Calculated properties

We ran revTPSS on neutral antisite Be on the Ge sublattice (4-fold site) in CaBe2Ge2 [P4/nmm] (pure-element reservoirs, 30-atom supercell) (remark: doubtful: it includes the strain energy of another functional's geometry) and found that its energy of formation is 0.93 eV.
When a 2D sheet of FePTe3 [R-3] (layer count 1) is calculated with r²SCAN+rVV10, the ionization potential (IP) is 5.13 eV.
When a neutral Ga-site vacancy in 3C-GaP (32-site supercell) is calculated with RPBE (remark: doubtful: the moment doesn't fit the electron count, so bands are partly filled on this k-mesh), the total magnetic moment per cell is 1.888 μ_B and the largest local magnetic moment (spin contribution) is 0.135 μ_B.
When a Cu substitutional on Ni (next to 4 Fe, 4 Ni and 4 Pt) in Fe2Pt3Ni3 [P4mm] (8.33% Cu substitution) is calculated with DFT-PBE, the N(E) within ~0.4 eV of EF is 0.945 states/eV per atom, the electron spin polarization in an energy window around EF is -51.21 %, the total magnetic moment per cell is 36.7 μ_B and the largest local magnetic moment (spin contribution) is 3.068 μ_B.
We ran DFT-PBEsol on the (100) surface of Na2PdAs2 [Cmcm] (12.0 Å film) and found that its WF is 3.07 eV.
When a neutral O vacancy (site 2 of 2) in GaAl3O6 [R3] (40-atom cell, from the pure elements) is calculated with DFT-r2SCAN, the energy of formation is 6.08 eV.
We ran DFT-PBEsol on the beta-NiAs2(100) surface (11.7 Å thick film) and found that its WF is 4.79 eV.
When rosiaite (PbSb2O6) is calculated with DFT-PBE, the highest phonon frequency at q = 0 for the cell used in the calculation is 621.0 1/cm.
When the rutile SnO2(100) surface (7.2 Å thick film) is calculated with PET-OMAD-S (machine-learned potential), the γ_surf is 1.29 J m-2.
We ran DFT-r2SCAN on the (001) surface of beta-Ga2O3 [C2/m] (5.6 Å film) and found that its mean distance to the closest neighbouring atom is 1.825 angstrom, its extent of the slab's atomic coordinates along the surface normal is 4.562 angstrom and its minimum interatomic distance is 1.791 angstrom.
We ran DFT-r2SCAN on Sc2TaNbO8 [Cm] and found that its mean interatomic distance between tantalum and its 6 nearest neighbouring atoms is 1.991 angstrom and its mean interatomic distance between niobium and its 6 nearest neighbouring atoms is 1.993 angstrom.
We ran DFT-HSE06 on the (001) surface plane of rutile (TiO2) (7.4 Å thick film) and found that its electron affinity χ is 3.57 eV. As measured, TiO2 (rutile, P42/mnm) has an electron affinity of 4 eV (single crystal, vacuum-reduced n-type, derived using Au work function 4.9 eV, Au Schottky barrier height).
We ran MACE-MPA-0+D3(BJ) (machine-learned potential) on the HfC(11-20) surface [P6_3mc] (9.5 Å thick film) and found that its γ_surf is 2.39 J m-2. In the lab, HfC (phase not stated) shows a mean surface energy of 1.825 J/m² (1773 K, multiphase equilibrium).
When a neutral Cd-site vacancy in ScCd3 [P6_3/mmc] (24-site supercell) is calculated with DFT (LDA), the N(E) within ~0.4 eV of EF is 0.661 states/eV per atom.
When a Cu substitutional on Mg in MgZnO2 [R-3m] (biaxial ε∥ = -1.6% in (0001) ({111} in cubic indices), 1/7 substitution) is calculated with DFT-PBE, the substitution energy E_sub is 4.96 eV.
We ran vdW-DF2 on the CoNiAl2(001) surface [P2_1] (4.6 Å thick film) and found that its WF is 4.03 eV.
We ran MACE-MPA-0 (machine-learned potential) on ZrGeTe [P4/nmm] and found that its V/N is 21.6 Å^3/atom. Experimentally, it has a volume of 21.42 Å³/atom (diffraction).
We ran DFT-PBEsol on Pb2MoWO8 [I-4] and found that its electron band mass is 1.08 mₑ.
We ran DFT-r2SCAN on S substituting for As (site 1 of 3) in GaAl5P3As3 [P3m1] (8.33% S) and found that its unit-cell parameter a is 3.933 angstrom, its lattice constant c is 19.21 angstrom, its average distance from the impurity site to the 4 nearest atoms is 2.443 angstrom and its change in cell volume per atom is -0.811 %.
We ran DFT-PBEsol on HfTiO4 [Pmc2_1] and found that its V/N is 18.4 Å^3/atom.
We ran DFT-PBEsol on the TiMg(110) surface [Pm-3m] (11.8 Å thick film) and found that its WF is 4.05 eV.
When the (100) surface of SnSi3 [C2/m] (6.6 Å film, hydrogen-capped) is calculated with DFT-PBEsol, the ionization potential (IP) is 4.73 eV.
When the PbSiO4(100) surface [Pmn2_1] (6.0 Å thick film) is calculated with DFT (LDA), the γ_surf is 0.59 J m-2.
We ran SevenNet-0 (machine-learned potential) on neutral interstitial O in Ga2Al3Sb5 [R3m] (pure-element reservoirs, 30-atom supercell) and found that its energy of formation is -2.81 eV.
We ran DFT-PBEsol on a (100)-oriented film of W4Mo (film thickness ~13 Å, {211}-oriented with respect to the parent cubic axes, Nb in place of the outermost W) and found that its mean distance to the closest neighbouring atom is 2.664 angstrom, its z_max − z_min of the atomic positions is 11.39 angstrom and its distance from a substituent to the closest unsubstituted atom of the slab is 2.588 angstrom.
When neutral antisite Mg on the Zn sublattice (site 3 of 4) in MgCdZn4O6 [Cm] (24-site supercell) is calculated with DFT-PBEsol, the theoretical maximum gap around the Fermi energy is 0.774 eV and the theoretical HOMO-LUMO gap is 0.774 eV.
When the (010) surface of Li2GaAlO4 [C2/m] (7.2 Å film) is calculated with DFT (LDA) (remark: doubtful: it includes the strain energy of another functional's geometry), the γ_surf is 2.10 J m-2.
When Cd substituting for Ga in InGaNSb [R3m] (1 in 7) is calculated with DFT-r2SCAN (remark: doubtful), the substitution energy E_sub is 1.10 eV.
When a 2D sheet of bulk Janus 3R-MoSSe (layer count 1) is calculated with SCAN (remark: doubtful), the ionization potential (IP) is 5.45 eV.
When a 2D sheet of HfZrSeS3O2 (biaxial strain ε∥ = -2%) is calculated with DFT-HSE06, the theoretical maximum gap around the Fermi energy is 1.951 eV and the theoretical HOMO-LUMO gap is 1.951 eV.
We ran PBEsol+D3 on MgZn3O4 [Amm2] and found that its electron band mass is 0.22 mₑ.
When neutral antisite Se on the Sb sublattice in a sheet of Sb2Se3 (35-site supercell) is calculated with DFT-PBEsol, the z_max − z_min of the atomic positions is 6.844 angstrom, the mean outward displacement of first-shell atoms from the defect site is -0.139 angstrom and the max. displacement of host atoms is 0.206 angstrom.